Task: estimate the SevenNet-l3i5 (machine-learned potential) result for TbMg4La3 (P4/mmm) (remark: without LO-TO splitting).
Answer: highest optical phonon frequency at Γ 172 cm^-1

Task: estimate the PBEsol result for WNb2ZrC4 (C2/m).
Answer: atomic volume 11.1 Å³ per atom

Q: What does TM give for B2Al3N4P (I-4m2)?
A: The calculated VBM–CBM gap is 1.13 eV.

Q: What does PBEsol give for BeSiN2 (Pca2_1)?
A: The atomic volume is 8.6 Å³ per atom.
When BeSiN2 (Pna21) is measured, the volume is 8.36 Å³/atom (diffraction).

Task: estimate the rVV10 result for C20H8Cl4N2 (P2_1/c) (pressure: 2 GPa) (remark: without LO-TO splitting).
Answer: highest optical phonon frequency at Γ 3164 cm^-1

Q: What does HSE06 give for Pb2Ni2LaCa (P-3m1)?
A: The heat of formation is -0.38 eV/atom.

Task: estimate the M11-L result for Ag3Pt (Pm-3m) (pressure: 4 GPa) (remark: doubtful: the k-mesh, or the interpolation on it, may be too coarse).
Answer: N(E) within ~0.2 eV of EF 0.228 states/eV per atom and average electron speed at the Fermi level 10.47 10⁵ m/s

Q: What does rSCAN give for L12 Pd3Ti?
A: The atomic volume is 14.8 Å³ per atom.
In experiments on Pd3Ti (Pm-3m), the volume is 13.94 Å³/atom (diffraction).

Q: What does r2SCAN give for GeSnO3 (R3m) (remark: doubtful: two programs disagree under PBEsol)?
A: The atomic volume is 13.7 Å³ per atom.

Task: estimate the r2SCAN+D3(BJ) result for SnAl2SrO6 (P-3m1).
Answer: electron band mass 0.43 m₀

Q: What does r2SCAN+rVV10 give for C9H6CrO3 (P21/m) (at 1 GPa)?
A: The electron band mass is 2.30 m₀.

Task: estimate the LDA result for MnTl2FCl3 (Immm) (remark: not the ground state).
Answer: maximum local spin moment 4.430 μ_B

Q: What does PBEsol give for Fe2Sb3 (R-3c) (under biaxial strain of +1.5% in the (0001) plane)?
A: The lattice constant a is 6.456 Å, the c lattice constant is 15.77 Å, the D_calc is 8.347 g/cm³, the average nearest-neighbor distance ⟨dNN⟩ is 2.512 Å, the shortest Fe nearest-neighbour distance is 2.512 Å and the out-of-plane strain ε⊥ for the (0001) orientation is -1.694 %.

Q: What does r2SCAN give for Co4HfGe6 (I-42m) (ε_[110] = -0.5%, uniaxial)?
A: The atomic volume is 14.6 Å³ per atom.

Q: What does LDA give for Cd3SbBr3 (Pm)?
A: The calculated VBM–CBM gap is 0.49 eV.

Q: What does HSE06 give for Mg3HgZn2S6 (P1) (P1 order with 47% unlike pairs) (remark: doubtful: it includes the strain energy of another functional's geometry)?
A: The ΔE relative to the Cm ordered structure (33% unlike pairs) is -0.791 meV atom⁻¹.

Q: What does N12 give for CuHg2InS4 (Cm) (-3.6% biaxial strain in the (100) plane, other dimensions held)?
A: The E_strained − E_unstrained is 28.50 meV atom⁻¹ and the mean in-plane stress (negative in compression) is -5.479 GPa.

Q: What does rVV10 give for C8H7BrO2 (P-1) (remark: doubtful: the cell isn't fully relaxed)?
A: The atomic volume is 10.4 Å³ per atom.
In the lab, it shows a volume of 10.70 Å³/atom (173 K, diffraction).

Q: What does mTASK give for Al4CdSb4Se (R3m)?
A: The calculated VBM–CBM gap is 2.16 eV.

Q: What does rVV10 give for C32H30O8S2 (P-1) (at 2 GPa)?
A: The lowest zone-centre optic mode frequency (negative when imaginary) is 45.12 cm^-1.

Q: What does LDA give for C18H8B2N4O4 (P-1) (remark: doubtful)?
A: The electron band mass is 2.42 m₀.

Task: estimate the LDA result for CoCu5 (C2/m) (on the lattice of CoNi5).
Answer: magnetic moment 0.14 μ_B/atom

Q: What does PBEsol+DMFT give for Al4Pd2Mn (R-3m)?
A: The highest long-lived on-site d-electron moment in the paramagnetic (PM) phase is 2.075 μ_B and the instantaneous d-shell moment (maximum over sites) is 2.642 μ_B.

Task: estimate the PBEsol result for Bi4Cu2Ag (R-3m) (pressure: 1.5 GPa).
Answer: N(E) within ~0.2 eV of EF 0.424 states/eV per atom

Task: estimate the r2SCAN result for Zn2Ba2PSbO (Cm) (in the unit cell of Ba2Zn2PAsO).
Answer: mh* (harmonic average over directions) 0.264 m₀

Q: What does v2-sregTM give for TiCr2NbO8 (C222) (at 1.5 GPa)?
A: The magnetic moment is 0.42 μ_B/atom.

Q: What does PBEsol give for La4CuPdSn8 (Cm)?
A: The heat of formation is -0.73 eV/atom.

Task: estimate the PET-MAD-S 1.6 (machine-learned potential) result for In3S4 (Cmmm) (ε_[010] = -2%, uniaxial).
Answer: atomic volume 22.5 Å³ per atom
In experiments on unstrained In3S4 (Fd-3m), the volume is 22.02 Å³/atom (diffraction).

Task: estimate the LDA result for Pd6Pt2Fe (C2/m) ([001], [010] shear strain component = +4.5%).
Answer: N(E) within ~0.2 eV of EF 1.137 states/eV per atom, spin polarisation near the Fermi level -5.07 % and maximum local spin moment 3.201 μ_B

Task: estimate the GW (G₀W₀@r2SCAN) result for ZnSi2O5 (C2/c).
Answer: calculated lowest direct bandgap 6.617 eV

Task: estimate the AM05 result for Fe2NiZnC (P4/mmm) (spins up-up-down).
Answer: magnetic moment 0.20 μ_B/atom

Q: What does rev-vdW-DF2 give for Te2O2SeS (Pm) (+2% biaxial strain in (001), no Poisson relaxation) (remark: doubtful: it relaxed to a cell whose proportions differ from the given one's by over 8%)?
A: The mh* (harmonic average over directions) is 0.615 m₀, the median of the optical transition energies is 3.199 eV, the E_strained − E_unstrained is 4.433 meV atom⁻¹ and the mean in-plane stress (negative in compression) is 1.924 GPa.